Calculated properties

Crystal, Symmetry, Case, Functional, Remark, Result, observed
YCuP2, I-4m2, -, SevenNet-0 (machine-learned potential), -, C44 36.68 GPa; Poisson's ratio (Hill) 0.319; polycrystalline longitudinal sound velocity 5.630 km s⁻¹; polycrystalline transverse sound velocity 2.904 km s⁻¹; Θ_D (elastic) 370.0 K, -
LiAgIn2S4, I-4, on the lattice of LiAgGa2S4, DD-r2SCANH, -, theoretical VBM–CBM gap 3.18 eV, -
Au4Si, Im-3m, -, AM05, -, electronic density of states near the Fermi level (within about 0.2 eV) 0.274 states/eV per atom, -
strontium stannate (SrSnO3), Imma, +1.5% shear strain between [010] and [100], r2SCAN, -, static dielectric constant ε_0 17.3, "unstrained SrSnO3 (perovskite, Pnma): static permittivity 18 (ceramic, 293 K, at 1 MHz)"
NaSrCaInBr6, R3, -, HSE06, -, ΔE_f -1.88 eV per atom, -
Sc6Zn2AlIn3, I4mm, -, PET-MAD-S 1.6 (machine-learned potential), -, Hill shear modulus 30.54 GPa; E_VRH 79.75 GPa; highest Gamma-point phonon wavenumber of the calculated cell 263.3 cm^-1; alloy formation enthalpy from the P4/mmm parent compounds Sc3ZnAl2 and Sc3ZnIn2 5.362 meV per atom; Poisson's ratio (Hill) 0.306; polycrystalline longitudinal sound velocity 4.587 km s⁻¹, -
MoPt2, Immm, -, PET-OMAD-S (machine-learned potential), without LO-TO splitting, top zone-centre optical mode 187 cm^-1, -
In2Ga2AsP3, C2, -, HSE06, -, theoretical VBM–CBM gap 1.61 eV, -
TiZrGe, P4/nmm, on the lattice of TiVGe, PBEsol, -, basal-plane resistivity due to electron-phonon scattering at 300 K 25.05 μΩ-cm; phonon-induced electrical resistivity in the c direction at 300 K 24.81 μΩ-cm; electron-phonon interaction constant lambda 0.389; electron mean free path at 300 K 6.319 nm, -
NiAs-type AlP, P63/mmc, at 2 GPa, PBEsol, -, electronic density of states near the Fermi level (within about 0.2 eV) 0.178 states/eV per atom; average Fermi velocity 5.754 10⁵ m/s, -
MgZnSb2O7, C2, -, HSEsol, doubtful: it includes the strain energy of another functional's geometry, alloy formation enthalpy from the C2/m parent compounds Mg2Sb2O7 and Zn2Sb2O7 3.199 meV per atom, -
epsilon-FeSi-type nickel monosilicide, -, -1.2% uniaxial strain along [001], PET-MAD-S 1.6 (machine-learned potential), without LO-TO splitting, top zone-centre optical mode 387 cm^-1, "NiSi (Pnma): highest zone-centre phonon 398 cm⁻¹ (film, Raman scattering at room temperature)"